Calculated properties

CoFe4Nb [F-43m, no. 216] was studied in HSE06, where its calculated band gap equals 0.00 eV.
Within DD-PBE0, C22H18O2 [P-1, no. 2] (external pressure of 4 GPa) is found to have a calculated band gap of 3.88 eV.
B2Al5P7 [R3m, no. 160] (external pressure of 2 GPa) was studied in HSE06, where its calculated band gap equals 1.74 eV.
TaPbNO2 [P4mm, no. 99] was studied in WC, where its calculated band gap equals 0.74 eV.
3R-AlCuO2 (uniaxial strain ε = -2% along [0001]) was studied in HSE06, where its calculated band gap equals 3.69 eV.
Within r2SCAN, Ti3Sc3P2As3Sb [Cm, no. 8] (in the unit cell of Y3Sc3P2As3Sb) is found to have a calculated band gap of 0.00 eV.
Within rev-vdW-DF2, AgH4WNO4 [I-4, no. 82] is found to have a calculated band gap of 2.62 eV.
Within r2SCAN, U2Fe2Sn [P4/mbm] is found to have a calculated band gap of 0.00 eV.
Within GW (G0W0@r2SCAN), ordered MgGa0.5Al1.5O4 [R3m, no. 160] (+2.4% (10-10) biaxial strain) is found to have a calculated band gap of 6.05 eV.
Within HSE06, ordered MgS0.5Te0.5 [I-42d, no. 122] is found to have a calculated band gap of 3.35 eV.
CdSnBr6 [R-3] was studied in HSE03, where its calculated band gap equals 1.76 eV.
Within HSE06, Ca3SiO [Imma] (-3% biaxial strain in the (010) plane) is found to have a calculated band gap of 0.29 eV. Experimentally, unstrained Ca3SiO (Imma) has a band gap of 0.87 eV (powder, diffuse reflectance).
In2MgSe4 [I422, no. 97] (external pressure of 4 GPa) was studied in r2SCAN, where its calculated band gap equals 0.48 eV.
MgCN2 [I-42d, no. 122] was studied in HSE06@PBE, where its calculated band gap equals 5.37 eV.
Within HSE06, Ca2TiO4 [P4122] is found to have a calculated band gap of 4.95 eV.
Within HSE06+D3(BJ), C12H8Br2AgN4 [P-1] (remark: doubtful: a missing or small moment may come from starting with too little spin, or none) is found to have a calculated band gap of 0.00 eV.